BaZnOS (Cmcm) (on the r2SCAN structure) was studied in evGW0, where its calculated direct band gap equals 4.43 eV. Within PET-MAD, Reuss's bound at 300 K, on a structure that the potential relaxed and DFT didn't, alpha-CsCl (Pm-3m) is found to have an incompressibility of 16 GPa. In the lab, CsCl (Pm-3m) shows a bulk modulus of 18.2 GPa (CsCl type, 300 K, adiabatic). beta-FeB was studied in RPBE, where its magnetization M equals 0.61 μB/atom. Experimentally, it has a saturation moment per atom of 0.55 μB (beta-FeB type, 4 K, magnetometry). PrNi5 (P6/mmm) was studied in DFT-PBE (remark: 4f moments left out), where its spin magnetic moment of Ni equals 0.38 Bohr magnetons. β-FeSe (P4/nmm) was studied in r2SCANh, where its calculated E_g equals 1.54 eV. rock-salt NbC (Fm-3m) was studied in vdW-DF3-opt2, where its shear modulus of a randomly oriented polycrystal equals 211 GPa, its aggregate Young's modulus equals 517 GPa, its Poisson coefficient ν in the isotropic approximation equals 0.223, its C11 equals 695 GPa, its C12 equals 120 GPa and its C13 equals 120 GPa. Experimentally, it has a shear modulus of 198 GPa (room-temperature experiment of Brown et al. 1966), a Young's modulus of 580 GPa, a Poisson's ratio of 0.22 (experiment of Brown et al. 1966), a C11 of 620 GPa (rock salt, single crystal) and a C12 of 200 GPa (rock salt, single crystal). ulexite (NaCaB₅O₆(OH)₆·5H₂O) was studied in r2SCAN+D3, where its calculated direct band gap equals 5.97 eV. Within PBEsol, harmonic, on the crystal relaxed again in that, ilmenite NiTiO₃ (R3̄) (remark: without LO-TO splitting) is found to have a highest phonon wavenumber at q = 0 (without LO–TO splitting) of 653 cm-1. Experimentally, it has a highest zone-centre phonon of 705 cm⁻¹ (powder, Raman spectroscopy).